Simulation summary

| Crystal | Space group | Case | experiment | Functional | Remark | Result |
|---|---|---|---|---|---|---|
| HfO2 | P-3m1, no. 164 | under +5.4% shear between [11-20] and [0001] | unstrained HfO2 (monoclinic, P21/c): highest zone-centre phonon 774 cm⁻¹ (highest Raman-active mode, Raman spectroscopy) | PBE+D3(BJ) | without LO-TO splitting | ω_max(Γ) 556 cm^-1 |
| Co2Ni2Ag | R-3m, no. 166 | - | - | DFT-r2SCAN | - | total magnetic moment per atom 1.02 μ_B/atom |
| ordered ZrS1.5Se0.5 | P3m1, no. 156 | - | - | PBE+rVV10L | - | calculated E_g (direct) 1.008 eV |
| ZrP2 | Pnma, no. 62 | - | - | DFT-PBEsol | - | average DOS within approximately ±0.4 eV of the Fermi level 0.177 states/eV per atom |
| ordered In1.5Al0.5O3 | R3, no. 146 | - | - | DFT (LDA) | - | volume per atom 11.3 Å^3/atom |
| TaVO5 | I4mm, no. 107 | - | - | DFT-PBE | - | calculated band-gap energy 0.20 eV |
| TiTaVSi6 | P2, no. 3 | ε_[010] = +3%, uniaxial | - | PET-MAD-S 1.6 (machine-learned potential) | - | ΔE vs. the undeformed cell 12.65 meV atom⁻¹; longitudinal stress in uniaxial tension (+) or compression (−) 9.876 GPa |
| K3CrGe2O7 | C2/c | - | - | PBE+U | - | E_form -2.10 eV/atom |
| wurtzite LaN | - | - | LaN (Fm-3m): volume 18.30 Å³/atom (diffraction) | MACE-MPA-0 (machine-learned potential) | doubtful: it relaxed to a cell whose proportions differ from the given one's by over 8% | volume per atom 21.7 Å^3/atom |
| Pt3CoGeSi3 | Pm | - | - | DFT-r2SCAN | - | ⟨d⟩ from the Co site to its 10 NNs 2.569 angstrom |
| Sc2BiFeO6 | Cm | - | - | DFT-PBE | - | largest on-site spin moment 4.303 μ_B |
| KAgO | I4/mmm, no. 139 | - | volume 22.40 Å³/atom (diffraction) | r2SCAN+D3(BJ)-ATM+SOC | - | volume per atom 21.5 Å^3/atom |